Simulation summary

Formula; Symmetry; System; Theory; Remark; Computed direct band gap [eV]; measured
SnGe2O6; C2/c; (001) slab, 10.6 Å slab; PBEsol; -; 1.234; -
ordered In0.6Ga0.4Sb; C2; (100) slab, 10.1 Å slab; PBEsol; -; 0.785; -
ordered PbZr0.5Ti0.5O3; Amm2; (010) slab, 16.1 Å slab; PBE; -; 2.550; -
zinc-blende CdSe; F-43m; -; LDA; -; 0.557; band gap = 1.7 eV (zincblende, 300 K)
hexagonal ZnTe; P6_3mc; (11-20) slab, 8.5 Å slab; PBE; -; 2.161; ZnTe (P63mc): optical gap = 3.13 eV (nanostructure, 1.5 nm, (11-20) face, UV-Vis absorption)
schiavinatoite (BNbO4); -; (110) slab, 8.9 Å slab; PBE0@PBE; -; 5.370; -
LiOH; P4/nmm; two-dimensional structure, N = 2 layers; PBEsol+D3(BJ); -; 3.907; -
Rb2PdC2; P-3m1; (11-20) slab, 8.0 Å slab; HSE06@PBE; -; 1.934; bulk Rb2PdC2 (P-3m1): smallest direct gap = 2.77 eV (powder, diffuse reflectance)
ordered Sn0.5Si0.5O2; P-42_1m; (100) slab, 8.9 Å slab; HSE06@PBE; -; 3.722; -
rutile SnO2; -; (001) slab, 6.4 Å slab; HSE06@PBE; -; 2.444; bulk SnO2 (rutile, P42/mnm): band gap = 3.5 eV
rhombohedral GeSe; R3m; (11-20) slab, 15.7 Å slab; HSE06@PBE; -; 0.954; bulk GeSe (Pnma): smallest direct gap = 1.15 eV (single crystal, room-temperature absorption)
MoSTe; P6_3mc; two-dimensional structure, 1 ML; HSE06@PBE; -; 2.099; -
α-quartz BeF2; -; (0001) slab, 8.7 Å slab; HSE06@PBE; -; 9.455; -
SnSi2; C2/m; (100) surface, 18.5 Å film, hydrogen-capped; HSE06; -; 1.127; -
α-AgGaO2; -; -; PBEsol; -; 1.840; AgGaO2 (Pna21): band gap = 2.2 eV (powder)
ordered GeTe0.5Se0.5; R3m; (11-20) slab, 10.1 Å slab; PBE; -; 0.687; -
Pb3STe2; I4/mmm; (100) slab, 4.5 Å slab; r2SCAN; -; 1.400; -
zincblende HfC; -; (110) slab, 14.1 Å slab; HSE06@PBE; -; 1.103; -
ordered LiZnP0.5As0.5; R3m; (11-20) slab, 6.2 Å slab; HSE06; -; 1.782; -
K2PtSi2; P-3m1; (11-20) slab, 8.6 Å slab; r2SCAN; doubtful: the gap is so narrow that the bands may be crossed or inverted; 0.086; -
AlBN2; -; (11-20)-oriented film, with a thickness of about 7 Å; HSE06@PBE; -; 3.676; -
monoclinic Li2CO3; -; -; PBEsol; -; 5.143; optical gap = 7.5 eV (roughly, between 7.1 and 7.6 eV by the onset's assumed shape, at 295 K, by reflection electron energy loss spectroscopy)
CaZn2Sb2; P-3m1; (11-20) slab, 9.0 Å slab; PBEsol; -; 0.945; bulk CaZn2Sb2 (P-3m1): band gap = 0.26 eV (polycrystal, thermal gap from the Seebeck maximum)
rocksalt SrO; -; (110) slab, 7.2 Å slab; HSE06; -; 2.892; bulk SrO (NaCl type, Fm-3m): smallest direct gap = 5.79 eV (single crystal, 2 K, direct gap at X point)
NbNO; I4_1md; (100) slab, 5.9 Å slab; PBE; -; 1.286; NbNO (P21/c): band gap = 2.3 eV (film, 40 nm, (100) face, absorption edge from transmittance and reflectance)
ordered Sn0.5Ge0.5N; Ima2; (010) slab, 7.7 Å slab; HSE06@PBE; -; 2.532; -
HfGeTe4; Cmc21; (110) surface, 7.7 Å film; HSE06@PBE; -; 1.228; -
RbLi2H3; P-3m1; (11-20) slab, 8.3 Å slab; PBE; doubtful: the cells may differ in a second way, such as a distortion that only some of them made, so their differences needn't come from the stated change; 2.643; -
InGaSe2; P3m1; sheet, 1 layer; HSE06@PBE; -; 2.428; -
HfSSe; P3m1; two-dimensional structure, N = 5 layers; PBE0@PBE; doubtful: the k-mesh, or the interpolation on it, may be too coarse; 3.122; -
ordered Ga0.8Al0.2As; Cm; (010) slab, 8.0 Å slab; HSE06@PBE; -; 1.930; Ga0.8Al0.2As (alloy, F-43m): band gap = 1.7 eV (film, host layers of quantum well solar cell)
InGaS3; R3c; -; PBE0@PBE; -; 2.131; InGaS3 (P61): band gap = 2.73 eV (imaging spectroscopic ellipsometry)